Computed values

| crystal | space group | functional | result | measured |
|---|---|---|---|---|
| GeAs4Se8 | F-43m, No. 216 | r2SCAN+rVV10 | density 5.04 g/cm3; ΔE vs. competing phases 47 meV per atom; atomization energy per atom 3.04 eV atom⁻¹ | - |
| BeAl2SiN4 | Pc | r2SCAN | bulk modulus 213 GPa | - |
| NbMoAl6 | P4/mmm, No. 123 | r2SCAN | total magnetic moment per atom 0.00 Bohr magnetons per atom | - |
| ZnAs2 | P21/c | r2SCAN | formation enthalpy -0.22 eV atom⁻¹ | formation enthalpy -73.61 kJ/mol (emf of a molten-salt cell) |
| SrPt2O6 | P-31m, No. 162 | r2SCAN | density 7.49 g/cm3; ΔE vs. competing phases 52 meV per atom; atomization energy per atom 4.48 eV atom⁻¹; density of states at the Fermi level 0.13 per eV per atom | - |
| LiMn2N3 | Cmc21, No. 36 | r2SCAN | largest local moment 2.55 μB; saturation magnetization 0.00 T; magnitude of the spin polarization at the Fermi level 0.00 %; magnetic energy difference ΔE = E_other − E_FM (lowest-energy other order) -12 meV per magnetic atom | - |
| Mg4CdSe5 | R3m | HSE06 | total magnetic moment per atom 0.00 Bohr magnetons per atom | - |
| InAl2P3 | Cc, No. 9 | the RPA on formation and cohesion (on r2SCAN's orbitals) | cohesive energy E_coh from ACFDT-RPA 3.80 eV atom⁻¹ | - |
| Ca3MgMnO6 | R-3c, No. 167 | r2SCAN+U | modulus of rigidity 83 GPa; Young modulus 207 GPa | - |
| CS2O3F2 | P3121 | r2SCAN+rVV10 | density 2.53 g/cm3; ΔE vs. competing phases 380 meV per atom; atomization energy per atom 3.96 eV atom⁻¹ | - |
| Ir4ZnB3 | Pmmm, No. 47 | r2SCAN | formation enthalpy -0.30 eV atom⁻¹ | - |
| Sr2GaGeN | P21/m, No. 11 | r2SCAN | total magnetic moment per atom 0.00 Bohr magnetons per atom | - |